With AM05, we obtain for magnesium telluride (MgTe) (F-43m, #216) (under uniaxial strain of +2% in the [110] direction, other dimensions fixed) a strain energy Es of 2.964 meV/atom and a σ (uniaxial, tension positive) of 1.086 GPa.
With revTPSS, we obtain for MoNi (Pmma) (+6.75% shear strain between [001] and [100]) a N(E) within ~0.2 eV of EF of 0.902 states/eV per atom and an average band velocity magnitude at EF of 3.199 10⁵ m/s.
Calculations on Ca2OTe (P4/mmm, #123) with SOGGA yield a computed energy gap of 1.3 eV.
Calculations on scandium(III) selenide (Sc2Se3) (C2/m, #12) with MACE-MPA-0+D3(BJ) (machine-learned potential) yield an average volume per atom of 23 Å³ per atom.
Calculations on AuCd-type IrMo (+2% (001) biaxial strain) with r2SCAN meta-GGA yield an average volume per atom of 15 Å³ per atom. In experiments on unstrained IrMo (Pmma), the volume is 14.64 Å³/atom (diffraction).
Calculations on HgNiSn2Y (I-4m2, #119) with SevenNet-l3i5 (machine-learned potential) yield a lowest Γ-point phonon frequency excluding acoustic modes (imaginary reported as negative) of -49.74 cm^-1.
With MS2, we obtain for vacancy-ordered double perovskite cesium hexachloroplumbate(IV) (Fm-3m, #225) (remark: doubtful: it includes the strain energy of another functional's geometry) an enthalpy of formation of -1.5 eV/atom.
With HSEsol, we obtain for B20 NiSi (P213) a lowest Γ-point phonon frequency excluding acoustic modes (imaginary reported as negative) of 110.5 cm^-1.
Calculations on L12 Rh3Ti (under uniaxial strain of +3% in the [111] direction, other dimensions fixed) with HSE06 hybrid DFT (remark: without LO-TO splitting) yield an ω_max(Γ) of 237 cm^-1.
Calculations on GeInSbTe4 (R3m, #160) (+2% (0001) biaxial strain) with r2SCAN+rVV10 yield an out-of-plane strain ε⊥ for the (0001) orientation of -2.228 %.
Calculations on TiIrZnAl (F-43m) with DFT-LDA (remark: doubtful: the gap is so narrow that the bands may be inverted) yield a harmonic mean of the directional hole effective masses of 0.642 m_e.
Calculations on ordered Hf0.25Ti0.75O2 (C222, #21) with GGA-PBEsol yield an enthalpy of formation of -3.2 eV/atom.
Calculations on ClFO6Sc2Se2 (Pm, #6) with r2SCAN meta-GGA (remark: without LO-TO splitting) yield an ω_max(Γ) of 882 cm^-1.
Calculations on Co3CuN (Pm-3m, #221) with PET-OMat-S (machine-learned potential) (remark: without LO-TO splitting) yield an ω_max(Γ) of 581 cm^-1.
Calculations on O6Si2Ti (C2, #5) with GGA-PBEsol yield a Hill-averaged shear modulus GH of 23.84 GPa, an isotropic Young's modulus in the Voigt–Reuss–Hill (VRH) scheme of 50.70 GPa, a highest Γ-point phonon frequency of the simulation cell of 1093 cm^-1, a formation energy referenced to the P3221 phases of SiO2 and TiO2 of 5.729 meV/atom, a polycrystalline longitudinal sound velocity of 4.521 km s⁻¹ and a S-wave velocity of the polycrystalline material of 3.086 km s⁻¹.
With GGA-PBEsol, we obtain for AlCo4Ti3 (Im-3m, #229) a N(E) within ~0.4 eV of EF of 0.934 states/eV per atom, a spin polarization around the Fermi energy of 17.14 %, a Hill-averaged shear modulus GH of 73.67 GPa, an isotropic Young's modulus in the Voigt–Reuss–Hill (VRH) scheme of 195.1 GPa, a highest Γ-point phonon frequency of the simulation cell of 344.4 cm^-1 and a largest single-site spin moment (m_max) of 0.559 μ_B.